With r2SCAN meta-GGA, we obtain for Na4Li2GeSbS2 (I4/mmm) (wavelength: 633, thickness: 10) a contrast of the reflectance between polarisations at 633 nm of 58 points.
With r2SCAN meta-GGA, we obtain for SiB4O8 (C2) a density of 3.14 g/cm³ and a cohesive energy of 6.61 eV/atom.
Calculations on Hf2ZrN4 (Fd-3m) with r2SCAN meta-GGA yield a shear modulus of 95 GPa and a Young's modulus of 250 GPa.
With vdW-DF-cx, we obtain for Cu2Au2Sn (R-3m) an energy of formation of -0.01 eV/atom.
With r2SCAN meta-GGA, we obtain for Li2MgGeO4 (Pmn21) a density of 3.38 g/cm³ and a cohesive energy of 4.87 eV/atom.
Calculations on Cs2HgPdF6 (111) (Fm-3m) with r2SCAN meta-GGA (remark: perhaps lowered by a distortion) yield a surface energy of 0.52 J/m2.
Calculations on Ga4SnSb2Te (I-42m) with r²SCAN+rVV10 yield a net moment of 0.00 μB/atom.
Calculations on ordered Mg0.5Zn0.5In2GeN4 (P1) with r²SCANh yield an electronic permittivity of 5.82, a lowest optical vibration at Γ of 103 cm⁻¹ and a highest vibration at Γ, with the longitudinal shift of 757 cm⁻¹.
With r2SCAN meta-GGA, we obtain for MoO3 (Pc) an energy of formation of -2.06 eV/atom. In the lab, MoO3 (Pnma) shows a formation enthalpy of -744.5 kJ/mol (powder, combustion calorimetry).
With G0W0@r²SCAN, we obtain for Au2SnSb (Pmmn) a lifetime of electrons at 2 eV by G0W0 of 10.3 fs, an inelastic mean free path of electrons at 2 eV by G0W0 of 9.6 nm, an inelastic mean free path of electrons at 5 eV by G0W0 of 1.7 nm, a lifetime of holes at 2 eV by G0W0 of 10.2 fs and an inelastic mean free path of holes at 2 eV by G0W0 of 6.4 nm.
Calculations on ordered Ba0.5Sr0.5Cu2O4 (Cmmm) (temperature: 300) with r2SCAN meta-GGA yield a lattice thermal conductivity along c at 300 K by the Boltzmann equation in r2SCAN of 3.04 W/(m K).
With r2SCAN meta-GGA, we obtain for PtZr4N3 (P6_3/mmc) a net moment of 0.00 μB/atom.
Calculations on NaInTe2 (R-3m) with HSE06 hybrid DFT yield a computed band gap of 0.57 eV.
With r²SCAN+rVV10, we obtain for ZrSeS (P3m1) a density of 4.62 g/cm³, an energy above competing phases of 0 meV/atom and a cohesive energy of 5.60 eV/atom.
Calculations on Ba2Pd (I4_1/amd) (wavelength: 633, thickness: 10) with PBEsol, from the optical spectrum yield a plasma energy of the free electrons of 2.30 eV.
Calculations on Ti5O8 (Cm) with r2SCAN meta-GGA yield an energy of formation of -3.18 eV/atom.
With r2SCAN meta-GGA, we obtain for half-Heusler ZrPdPb (F-43m) a density of 10.07 g/cm³, an energy above competing phases of -106 meV/atom and a cohesive energy of 4.84 eV/atom.
With r²SCAN+rVV10, we obtain for GeSi (P3112) a shear modulus of 47 GPa and a Young's modulus of 118 GPa.
Calculations on Ti4ON4 (I4/mmm) with r2SCAN meta-GGA yield a volume of 10.1 Å³/atom.
With r²SCAN+U, we obtain for Cu3Fe4AuO8 (R-3m) a largest atomic moment of 3.99 μB, a magnetisation of 0.00 T and a lead of parallel spins over the best other order of -9 meV per magnetic atom.
With r2SCAN meta-GGA, we obtain for CaMgZn4Al4Ge4 (P3m1) a net moment of 0.00 μB/atom.
Calculations on Sc4Hf2Tc3Al3 (P-3m1) with the RPA on the rivals' mixture (on r²SCAN's orbitals) yield an energy above the rivals' mixture by the RPA of 61 meV per atom.
Calculations on Ba4PdP2 (I-42d) (temperature: 300) with Boltzmann equation in r²SCAN+rVV10 yield a mean lattice thermal conductivity at 300 K by the Boltzmann equation in r2SCAN of 1.27 W/(m K), a lattice thermal conductivity in its worst direction at 300 K by the Boltzmann equation in r2SCAN of 1.20 W/(m K), a ratio of the best direction's lattice thermal conductivity to the worst's at 300 K by the Boltzmann equation in r2SCAN of 1.16, a mean width of the phonons, as a share of their frequency, at 300 K by the Boltzmann equation in r2SCAN of 2.43 % and a share of the lattice thermal conductivity that is tunnelling between modes at 300 K by the Boltzmann equation in r2SCAN of 11.97 %.
With r²SCAN+rVV10, we obtain for MoTe2 (0001) (P6_3/mmc) a surface energy of 0.19 J/m2.